{"compound": "BaHgUBr6", "space_group": "#163", "method": "r2SCAN+rVV10", "principal component of the electric field gradient at the mercury site [×10²¹ V/m²]": 1.37, "asymmetry parameter η of the Hg EFG tensor": 0.00}
{"compound": "SrLa2YIr", "space_group": "#123", "method": "r2SCAN", "principal component of the electric field gradient at the lanthanum site [×10²¹ V/m²]": -9.00, "asymmetry parameter η of the La EFG tensor": 0.46}
{"compound": "Cu2BeSiS4", "space_group": "I-42m", "system": "electrons", "method": "HSE06 with spin–orbit coupling", "Seebeck coefficient (1e+18 cm⁻³ doping, 300 K) [uV/K]": -539, "Seebeck coefficient (1e+19 cm⁻³ doping, 300 K) [uV/K]": -344, "Seebeck coefficient (1e+20 cm⁻³ doping, 300 K) [uV/K]": -171, "Seebeck coefficient (1e+21 cm⁻³ doping, 300 K) [uV/K]": -81}
{"compound": "LaIrPO", "space_group": "#129", "system": "Ir-193 Moessbauer spectrometry", "method": "r2SCAN", "quadrupole splitting (QS) at the Ir site [mm/s]": 0.08}
{"compound": "Ba2Rh3AuSn4", "space_group": "P-4m2", "system": "197Au Mössbauer spectrum", "method": "r2SCAN", "quadrupole splitting (QS) at the Au site [mm/s]": 1.50, "principal component of the electric field gradient at the gold site [×10²¹ V/m²]": 14.2, "asymmetry parameter η of the Au EFG tensor": 0.00}
{"compound": "Ca2Zr3O8", "space_group": "#12", "system": "O_i center, growth conditions giving the lowest defect formation energy", "method": "r2SCAN with HSE06 band edges", "formation energy (charge +2, Fermi level at VBM) [eV]": -0.23, "formation energy (charge +1, Fermi level at VBM) [eV]": 0.80}
{"compound": "NiIrBi6", "space_group": "C2/m", "system": "193Ir Mössbauer spectrum", "method": "r2SCAN+rVV10", "quadrupole splitting (QS) at the Ir site [mm/s]": 0.45, "principal component of the electric field gradient at the iridium site [×10²¹ V/m²]": 2.54, "asymmetry parameter η of the Ir EFG tensor": 0.98}
{"compound": "AgTaO3", "space_group": "R3c", "system": "at 300 K", "method": "r2SCAN", "four-phonon percentage of the total scattering rate of heat-carrying phonons": 20, "wave-like tunneling share of κL in percent": 19}
{"compound": "FeCo14Ge", "space_group": "P4/mmm", "method": "r2SCAN with spin–orbit coupling", "magnetocrystalline anisotropy K [MJ/m³]": 0.16, "magnetic anisotropy ΔE [meV per magnetic atom]": 0.012, "μ₀H_K [T]": 0.22, "magnetic hardness parameter": 0.25, "theoretical limit of the magnetic energy product (BH)_max [kJ/m³]": 284}
{"compound": "NaY(SO4)2", "space_group": "#11", "system": "temp. 300 K", "method": "r2SCAN", "median relaxation time of heat-carrying phonons along the lowest-κ direction [ps]": 9.0}
{"compound": "VWPt2", "space_group": "#65", "method": "r2SCAN", "Curie–Weiss temperature [K]": -5.6, "spin-wave velocity along the slowest direction [km s⁻¹]": 39}
{"compound": "wurtzite ZnO", "space_group": "P63mc", "system": "on the r2SCAN structure", "lab value": "band gap 3.24 eV (powder, diffuse reflectance)", "method": "G0W0@HSE06", "calculated smallest direct band-gap energy Eg,dir [eV]": 3.81}
{"compound": "TaFe3", "space_group": "#160", "method": "r2SCAN with spin–orbit coupling", "magnetocrystalline anisotropy K [MJ/m³]": -0.73, "magnetic anisotropy ΔE [meV per magnetic atom]": -0.080}
{"compound": "La2Co3Ni", "space_group": "#166", "method": "r2SCAN with spin–orbit coupling", "La orbital magnetic moment (spin quantization axis along c) [μ_B]": -0.010}
{"compound": "6H-CdI2", "space_group": "#156", "system": "n-type conduction", "method": "HSE06 with spin–orbit coupling", "Seebeck coefficient (1e+18 cm⁻³ doping, 600 K) [uV/K]": -606, "Seebeck coefficient (1e+19 cm⁻³ doping, 600 K) [uV/K]": -409, "Seebeck coefficient (1e+20 cm⁻³ doping, 600 K) [uV/K]": -218, "Seebeck coefficient (1e+21 cm⁻³ doping, 600 K) [uV/K]": -80}
{"compound": "CoCrN2", "space_group": "#160", "method": "r2SCAN with spin–orbit coupling", "spin magnetization μ₀M [T]": 0.05}
{"compound": "amorphous As18Se44Te38", "method": "r2SCAN", "static dielectric constant ε0": 16.438}
{"compound": "Ti2Pt2SnSi", "space_group": "#6", "system": "N_Si center, at (0.25, 0, 0.24), Wyckoff 1a", "method": "r2SCAN with HSE06 band edges", "(2-/3-) CTL above the VBM [eV]": 0.95, "(2-/3-) CTL below the CBM [eV]": 0.48}
{"compound": "In2TeSe2", "space_group": "#12", "system": "hole transport", "method": "HSE06 with spin–orbit coupling", "Seebeck coefficient (1e+21 cm⁻³ doping, 300 K) [uV/K]": -4}
{"compound": "BaLa2Rh", "space_group": "#160", "method": "r2SCAN", "volume per atom [Å³/atom]": 40}
{"compound": "SrMg5Sb4", "space_group": "#164", "system": "hole transport", "method": "r2SCAN with spin–orbit coupling", "remark": "The undoped crystal's own electrons and holes change the coefficient by 10 μV/K or more up to 10¹⁸ per cm³ at 600 K and up to 10¹⁹ at 900 K, and the second set's often at heavier doping and lower temperature too. Those values hang on the gap, and on giving electrons and holes the same relaxation time. r2SCAN usually makes a gap too narrow. HSE06 gives these bands a gap of 0.71 eV", "Seebeck coefficient (1e+18 cm⁻³ doping, 900 K) [uV/K]": 34}
{"compound": "NiPd6Al", "space_group": "Cmmm", "method": "r2SCAN with spin–orbit coupling", "μ_orb of Ni (spins ∥ [1 −0.02 0]) [μ_B]": 0.072}
{"compound": "Sr2Al2GeO7", "space_group": "P21", "method": "r2SCAN", "n (E ∥ b)": 1.703, "refractive index n for polarisation along θ = 3° from z, φ = 0° from x": 1.703, "refractive index n for polarisation along θ = 87° from z, φ = 180° from x": 1.705}
{"compound": "Ce2CdO2Se2", "space_group": "#137", "method": "r2SCAN", "principal component of the electric field gradient at the selenium site [×10²¹ V/m²]": -14.5, "asymmetry parameter η of the Se EFG tensor": 0.38}
{"compound": "Hf6FeTe2", "space_group": "#189", "method": "r2SCAN", "mean Fe spin magnetic moment including the spin polarization it induces [μ_B]": 0.65}
{"compound": "Ba2BiF8", "space_group": "#44", "method": "r2SCAN", "number of electrons in occupied 2p states per F atom": 5.7, "DOS-weighted average of E − E_VBM over occupied F 2p states [eV]": -2.59}
{"compound": "Ca2Si5N8", "space_group": "#9", "method": "r2SCAN", "remark": "signs depend on the cell's orientation", "SHG coefficient d13 [pm/V]": 0.27}
{"compound": "Fe68Zr14B18 metallic glass (at.%)", "method": "r2SCAN", "remark": "a learned potential made the glass; the density missed its lab check", "Young's modulus [GPa]": 132.453, "mean coordination by solid-angle shells": 12.015, "mean bond length by solid-angle shells [Å]": 2.572}
{"compound": "bilayer iridate Sr3Ir2O7", "space_group": "#139", "method": "r2SCAN", "DOS at the Fermi level (SOC included) [per eV per atom]": 0.39}
{"compound": "trigonal PtSe2(0001) grown on orthorhombic Zn2SnO4(001) [spinel (100)]", "method": "r2SCAN+rVV10", "interfacial dipole energy [eV]": -0.33}
{"compound": "Ba2ZnO3", "space_group": "#15", "system": "Cl_O center, Wyckoff site 8f, x = 0.18, y = 0.33, z = 0.87, optimal growth conditions for forming this defect", "method": "r2SCAN with HSE06 band edges", "remark": "further charges may be stable", "formation energy (charge +1, Fermi level at VBM) [eV]": -1.11}
{"compound": "CaIrAl5", "space_group": "#123", "system": "Ir-193 Moessbauer spectrometry", "method": "r2SCAN", "quadrupole splitting (QS) at the Ir site [mm/s]": 0.69, "principal component of the electric field gradient at the iridium site [×10²¹ V/m²]": 4.45, "asymmetry parameter η of the Ir EFG tensor": 0.00}